DFT results

Task: estimate the GGA-PBE result for Mn$_{2}$SeTe (P-6m2) (biaxial ε$_{∥}$ = +2.4%, (0001) plane).
Answer: maximum local spin moment 3.931 μ_B, strain energy 5.520 meV per atom and mean biaxial stress (tension positive) 2.008 GPa

Q: What does r2SCAN meta-GGA give for CsNiCrF$_{6}$ (Imma)?
A: The maximum local spin moment is 2.860 μ_B.

As measured, unstrained CdCr2S4 (normal cubic spinel, Fd-3m) has an ordered moment of 3 μB (single crystal, for Cr, 2 K, SQUID magnetometry).
Q: What does GGA-PBE give for spinel CdCr2S4 (Fd-3m) (+1% biaxial strain in the (001) plane)?
A: The maximum local spin moment is 2.725 μ_B, the strain energy is 1.170 meV per atom and the mean biaxial stress (tension positive) is 0.955 GPa.

Q: What does rev-vdW-DF2 give for MnCl$_{2}$ (P-3m1) (remark: not the ground state)?
A: The maximum local spin moment is 4.435 μ_B.

Q: What does AM05+U give for TiBiSc2O6 (R32) (P = 2 GPa)?
A: The maximum local spin moment is 0.400 μ_B.

Q: What does GGA-PBE give for LaFe$_{9}$Ga$_{4}$B (I4/mcm)?
A: The maximum local spin moment is 2.230 μ_B.

Q: What does PBE+U give for CdNi2P2O8 (Fddd)?
A: The maximum local spin moment is 1.800 μ_B.

Q: What does r2SCAN meta-GGA give for Ba$_{3}$CrMnO$_{6}$ (R-3c)?
A: The maximum local spin moment is 4.090 μ_B.

Q: What does GGA-PBEsol give for LiMnF$_{3}$ (R-3) (biaxial ε$_{∥}$ = -0.5%, (11-20) plane)?
A: The maximum local spin moment is 4.077 μ_B, the strain energy is 0.171 meV per atom and the mean biaxial stress (tension positive) is -0.451 GPa.

Task: estimate the AM05 result for CrNbO$_{4}$ (Pmn2$_{1}$).
Answer: maximum local spin moment 2.617 μ_B

Q: What does PBE+U give for CuCd$_{5}$O$_{6}$ (P31m)?
A: The maximum local spin moment is 0.762 μ_B.

As measured, unstrained MnFeAs (P4/nmm) has an ordered moment of 3.6 μB (for Mn, neutron diffraction).
Q: What does GGA-PBE give for MnFeAs (P-62m) (-1.5% biaxial strain in the (10-10) plane)?
A: The maximum local spin moment is 2.984 μ_B, the strain energy is 4.831 meV per atom and the mean biaxial stress (tension positive) is -4.035 GPa.

Q: What does GGA-PBE give for Y3NiC4 (Immm)?
A: The maximum local spin moment is 0.000 μ_B.

Task: estimate the r2SCAN meta-GGA result for LaZnFeO$_{4}$ (R3m).
Answer: maximum local spin moment 4.038 μ_B

Task: estimate the HSE06 hybrid DFT result for a nanosheet of FeBr$_{2}$.
Answer: maximum local spin moment 3.617 μ_B

As measured, MnPS3 (C2/m) has an ordered moment of 4.43 μB (monoclinic layered, antiferromagnetic, for Mn, neutron powder diffraction).
Task: estimate the DFT-LDA result for MnPS$_{3}$ (C2/m).
Answer: maximum local spin moment 4.045 μ_B